compound & space group & system & functional & remark & volume [Å³ per atom] & lab value \\
\hline
two-layer pseudowollastonite (monocalcium silicate) & C2/c, monoclinic & +1% (001) biaxial strain & MACE-MPA-0 (machine-learned potential) & - & 13.9 & unstrained CaSiO3 (C2/c): volume = 13.27 Å³/atom (diffraction) \\
Sr2CrNbO6 & C2/m, monoclinic & +2% uniaxial strain parallel to [010] & CAM-B3LYP & not the ground state & 12.4 & - \\